First-principles data

Q: What does DFT-r2SCAN give for HfFe$_{4}$As$_{2}$ [P4$_{2}$/mnm]?
A: The magnetic moment per atom is 1.38 μB per atom.

Q: What does DFT-r2SCAN give for GaVO$_{4}$ (gallium orthovanadate) [I$\bar{4}$]?
A: The ΔV/V$_{0}$ on Li insertion is -22.2 %, the average Li insertion potential vs. Li metal is 2.22 V, the average binding energy E$_{b}$ of Li inserted into the lattice voids is 2.22 eV, the incorporated Li content x (atoms/f.u.) is 1 and the E$_{hull}$ of the Li-filled phase (that phase excluded from the hull) is 145 meV atom⁻¹.

Q: What does DFT-r2SCAN give for CaWS$_{4}$ [I4$_{1}$/a]?
A: The magnetic moment per atom is 0.00 μB per atom.

As measured, MoB (I41/amd) has a volume of 10.23 Å³/atom (diffraction).
Task: estimate the DFT-r2SCAN result for MoB (molybdenum monoboride) [Fm$\bar{3}$m].
Answer: volume 11.0 Å^3/atom

Task: estimate the r2SCAN+rVV10 result for Ba2Mn2Be2As2Te3 [I-4m2].
Answer: formation energy from the elements -0.94 eV/atom

When As2Se3 (P21/c) is measured, the volume is 25.62 Å³/atom (diffraction).
Task: estimate the r2SCAN+D4 result for As2Se3 [P21/m].
Answer: volume 24.7 Å^3/atom

Q: What does r2SCAN+U give for Cu$_{3}$Mo$_{2}$O$_{9}$ [P$\bar{1}$]?
A: The bulk modulus B$_{0}$ is 40 GPa.

Task: estimate the DFT-r2SCAN result for CaMg5Ni2O8 [I4/mmm].
Answer: G 118 GPa and E 286 GPa

Q: What does r2SCAN+DMFT at 600 K with a fixed double counting give for V2Pd3Au [Cm] (double counting: fixed, bands: r2scan, kelvin: 600)?
A: The relative DMFT spectral weight of the magnetic ions at the poorer gap edge (taken as 0 for no gap or a gap set by a wide band) is 0.00 %.

Task: estimate the DFT-r2SCAN result for DyZr$_{3}$N$_{2}$ [P6$_{3}$/mmc].
Answer: theoretical density 7.60 g/cm3, energy relative to competing phases 75 meV atom⁻¹ and D(E$_{F}$) 0.59 per eV per atom

Q: What does DFT-r2SCAN give for AgNiO$_{3}$ [R$\bar{3}$]?
A: The formation energy from the elements is -0.53 eV/atom.

Q: What does DFT-r2SCAN give for Cu2ScO4 [I41/a]?
A: The theoretical density is 5.67 g/cm3, the energy relative to competing phases is 6 meV atom⁻¹ and the atomisation energy per atom is 5.11 eV/atom.